According to GGA-PBEsol, rhombohedral CdZn₅S₆ in R3m, rhombohedral (+1% [0001] uniaxial strain) has a calculated energy gap of 1.50 eV.
According to r2SCAN+rVV10, TiSn2S3Se3 in P3m1 (+0.8% biaxial strain in the (0001) plane) has a hole eff. mass (directional harmonic avg.) of 0.735 m₀.
At the rev-vdW-DF2 level, hexagonal TaMoSe₂Te₂ in P6̄m2, hexagonal shows a volume of 23.5 Å³/atom.
According to SevenNet-0 (machine-learned potential), trigonal Ge₆Si₅C in P3m1, trigonal has a minimum optical phonon frequency ω_min at the Γ point (imaginary modes negative) of 45.66 cm⁻¹.
According to PBE0@PBE, Pb3AsPO8 in R3m (at 4 GPa) has a calculated Eg (direct) of 5.340 eV.
According to GGA-PBEsol, tetragonal MnFeAs in P4/nmm, tetragonal (ε_biax = +1% in the (001) plane) has a DOS within ~0.4 eV of EF of 0.746 states/eV per atom, a maximum spin magnetic moment on a single atom of 3.024 μ_B, an energy relative to the unstrained structure of 2.213 meV per atom and a half-trace of the in-plane stress tensor (compression negative) of 2.282 GPa. Experimentally, unstrained MnFeAs (P4/nmm) has an ordered moment of 3.6 μB (for Mn, neutron diffraction).
At the r²SCAN level, orthorhombic TaPt₃ in Pmmn, orthorhombic shows a volume of 15.6 Å³/atom. In experiments on it, the volume is 15.39 Å³/atom (diffraction).
According to GFN1-xTB (tight binding), monoclinic Co₄IrSi₁₀ in C2/m, monoclinic has a volume of 14.2 Å³/atom.
At the HSE06@PBE level, trigonal Na₃Cl₂I in P3̄m1, trigonal (ε_biax = +0.8% in the (0001) plane) shows a calculated energy gap of 3.90 eV.
According to rev-vdW-DF2, trigonal Hf₂ZrMoN₄ in P3m1, trigonal has a calculated energy gap of 0.00 eV.
At the GGA-PBE level, Ba2FeNbO6 in Amm2 (spins alternating (100) planes) shows a DOS within ~0.4 eV of EF of 0.191 states/eV per atom, a maximum spin magnetic moment on a single atom of 3.382 μ_B and an E − EFM (reference started ferromagnetic) of -7.76 meV per Fe atom.
At the HSE06@PBE level, 4H-SiC in P6₃mc, hexagonal (under an applied pressure of 3 GPa) shows a calculated energy gap of 3.21 eV. When SiC (4H, P63mc) at ambient pressure is measured, the band gap is 3.2 eV (298 K).